First-principles data

Crystal; Symmetry; Method; Remark; Maximum zone-center phonon frequency (no LO-TO splitting) [cm^-1]; expt.
alpha-elemental tin; Fd-3m, cubic; LAK; without LO-TO splitting; 176; Sn (alpha (diamond cubic), Fd-3m): highest zone-centre phonon = 196.7 cm⁻¹ (film, 300 K, Raman mapping)
rock salt cobaltous oxide; -; r2SCAN0; without LO-TO splitting; 368; highest zone-centre phonon = 363.1 cm⁻¹ (distorted rocksalt, antiferromagnetic, single crystal, 8 K, infrared reflectivity)
rutile MnF2; P42/mnm; r2SCAN; without LO-TO splitting; 476; "highest zone-centre phonon = 476 cm⁻¹ (rutile, single crystal, 298 K, B2g, highest Raman-active mode; infrared modes not listed, Raman scattering)"
1T-zirconium(IV) selenide; P-3m1, trigonal; PET-MAD, harmonic, on a structure that the potential relaxed and DFT didn't; without LO-TO splitting; 250; -
CdTe (cadmium(II) telluride); -; HSE06; without LO-TO splitting; 135; highest zone-centre phonon = 141 cm⁻¹ (Raman scattering)
K2CrO4; Pnma; r2SCAN+D3; without LO-TO splitting; 982; -
rock salt silver monobromide; Fm-3m, cubic; rev-vdW-DF2; without LO-TO splitting; 85; highest zone-centre phonon = 85 cm⁻¹ (25 K, far-infrared reflection)
Ag2WO4; Pnn2; vdW-DF-cx; without LO-TO splitting; 855; Ag2WO4 (Fd-3m): highest zone-centre phonon = 912 cm⁻¹ (powder, micro-Raman)
GaP (gallium monophosphide); -; r2SCAN, harmonic; without LO-TO splitting; 360; highest zone-centre phonon = 366 cm⁻¹ (300 K, infrared reflectivity)
alpha-caesium chloride; Pm-3m, cubic; r2SCANh; without LO-TO splitting; 95; CsCl (Pm-3m): highest zone-centre phonon = 101 cm⁻¹ (film, far-infrared transmission)
rock salt calcium monoselenide; Fm-3m, cubic; HSE06+D3; without LO-TO splitting; 199; highest zone-centre phonon = 168 cm⁻¹ (single crystal, infrared reflection)
anatase titanium(IV) oxide; I4₁/amd, tetragonal; HSE06+D3; without LO-TO splitting; 655; highest zone-centre phonon = 639 cm⁻¹ (anatase, powder, Raman)